In4BAs5 in Imm2 | HSE06 | volume: 25.0 Å³ per atom
InTeI in P-1 | r²SCAN+D3(BJ) | volume: 39.3 Å³ per atom; vs experimental value: InTeI (P21/c): volume = 38.96 Å³/atom (diffraction)
PbCdSSe in P3m1 | LDA | volume: 26.5 Å³ per atom
sodium rhodium sulfide NaRhS2 in R-3m | r2SCAN | hole mass (harmonic mean over directions): 1.299 m_e
calcium magnesium cadmium oxide CaMg2CdO4 in Cmmm | LDA (remark: doubtful: it includes the strain energy of another functional's geometry) | formation energy: -2.53 eV per atom
MgZn5S4Se2 in P3m1, +2% isotropic strain within the (0001) plane | PBEsol+D3(BJ) | energy relative to the unstrained cell: 6.898 meV/atom | mean in-plane stress, positive in tension: 2.660 GPa
intermetallic Mn4TlAl in Cmmm | PBEsol | lowest optical phonon at the zone centre (negative if imaginary): 116.4 cm⁻¹
antifluorite Mg2Si, +1% isotropic strain within the (110) plane | HSE06 | computed smallest direct gap: 2.445 eV; vs experimental value: unstrained Mg2Si (fluorite, Fm-3m): smallest direct gap = 2.1 eV (Γ15 to Γ1 transition, from optical spectra)
intermetallic MoV4 in I4/m | PBEsol | lowest optical phonon at the zone centre (negative if imaginary): 202.8 cm⁻¹
HfAlC2 in P4/mmm, -2.4% uniaxial strain along [001] | PET-MAD-S 1.6 (machine-learned potential) | volume: 11.1 Å³ per atom
RbCsAuBi in Ama2 | r²SCAN+D3(BJ)-ATM (remark: doubtful) | mean electronic relative permittivity: 7.254 | long-wavelength refractive index (mean over directions): 2.693
titanium sulfide TiS3 in Cmcm | rVV10 | lattice constant a: 5.043 Å | lattice constant b: 17.81 Å | lattice constant c: 3.442 Å | density: 3.095 g/cm³ | mean distance to the nearest neighbour: 2.275 Å; vs experimental value: TiS3 (P21/m): density = 3.25 g/cm³ (x-ray)